Computed values

Task: estimate the rev-vdW-DF2 result for bismuth scandium oxide (BiScO<sub>3</sub>) [P4mm].
Answer: computed band gap 1.31 eV

Q: What does HSE06 hybrid DFT give for BST 50/50 (BaSrTi<sub>2</sub>O<sub>6</sub>) [P4/mmm]?
A: The computed band gap is 3.10 eV.
When Ba0.5Sr0.5TiO3 (alloy, Pm-3m) is measured, the optical gap is 3.05 eV (film, spin-coated at 5500 rpm on Si, annealed at 850 C, Tauc plot from reflectance).

Q: What does PBE+U give for copper manganese zirconium fluoride (Cu<sub>2</sub>MnZrF<sub>8</sub>) [I-4]?
A: The atomic volume is 12.6 Å³ per atom.

Q: What does DFT (PBEsol) give for a sheet of WZrS4?
A: The density of electronic states g(E) within roughly 0.2 eV on either side of the Fermi level is 0.501 states/eV per atom.

Q: What does PBE0 give for titania (TiO<sub>2</sub>) [Fd-3m] (+3% (001) biaxial strain)?
A: The computed band gap is 5.24 eV.
When unstrained TiO2 (anatase, I41/amd) is measured, the band gap is 3.2 eV.

Q: What does AM05 give for NaFeO2 [C2/m] (+2% biaxial strain in the (001) plane)?
A: The atomic volume is 10.8 Å³ per atom.
Measurements on unstrained NaFeO2 (Pna21) find a volume of 13.60 Å³/atom (diffraction).

Task: estimate the DFT (PBE) result for a 2D slab of magnesium tin oxide (MgSn<sub>2</sub>O<sub>3</sub>) (uniaxially strained by +4% along a shortest lattice vector, transverse dimensions unchanged).
Answer: EA 2.43 eV

Task: estimate the DFT (PBEsol) result for lithium silver indium sulfide (LiAgIn<sub>2</sub>S<sub>4</sub>) [I-4] (remark: doubtful).
Answer: ε<sub>s</sub> 9.3

Q: What does DFT (PBE) give for GeHfO<sub>3</sub> [Amm2]?
A: The density is 7.030 g/cm^3 and the cell length a is 4.034 Å.

Q: What does PBE+D3(BJ) give for MgBrI [P3m1] (-1.6% uniaxial strain along [11-20])?
A: The computed minimum direct band gap is 3.174 eV.

Q: What does PBE+D3(BJ) give for MoNbS<sub>2</sub>Se<sub>2</sub> [P3m1]?
A: The elastic modulus C<sub>33</sub> is 66.10 GPa, the elastic modulus C<sub>44</sub> is 10.42 GPa and the Poisson's ratio from the Hill-averaged bulk and shear moduli is 0.269.

Q: What does PET-MAD-S 1.6 (machine-learned potential) give for elemental antimony (Sb) [P4/mmm]?
A: The atomic volume is 29.3 Å³ per atom.
When Sb (R-3m) is measured, the volume is 29.99 Å³/atom (78 K, diffraction).